When NiCo5Al4 (No. 123) (under an applied pressure of 5 GPa) is calculated with PBEsol+DMFT, the calculated VBM–CBM gap is 0.00 eV.

When BaSrAl4Ge4 (Cmmm) is calculated with DFT (PBEsol), the calculated VBM–CBM gap is 0.00 eV.

We ran vdW-DF2 on Pt2CuAgGa4 (No. 6) and found that its electronic density of states near the Fermi level (within about 0.2 eV) is 0.290 states/eV per atom.

When C2H12F6N6Ti (No. 12) (under an applied pressure of 4 GPa) is calculated with r²SCAN+D3(BJ), the c lattice constant is 5.374 Å, the density is 2.118 g cm⁻³, the mean nearest-neighbor separation is 1.232 Å, the largest F–ligand distance in the first coordination shell is 1.864 Å and the ΔV/V_0 is -13.32 %.

We ran r2SCAN meta-GGA on BaCrO4 (No. 88) (under an applied pressure of 2.5 GPa) and found that its calculated minimum vertical band gap is 2.763 eV. When BaCrO4 (Pnma) at ambient pressure is measured, the optical gap is 2.63 eV (at an unstated temperature).

We ran r²SCAN+rVV10 on Sc2S (No. 164) and found that its density is 3.265 g cm⁻³, its mean nearest-neighbor separation is 2.721 Å, its unit cell dimension a is 3.535 Å, its c lattice constant is 17.20 Å and its S-site bond length averaged over the 6 nearest neighbours is 2.571 Å.

When BaSrSe2O8 (No. 164) is calculated with HSE06 hybrid DFT (remark: doubtful), the harmonic average of the effective mass of holes over crystal directions is 3.385 m0.

When K4ThS4 (No. 12) is calculated with HSE06 hybrid DFT, the electron effective mass m* is 0.61 m0.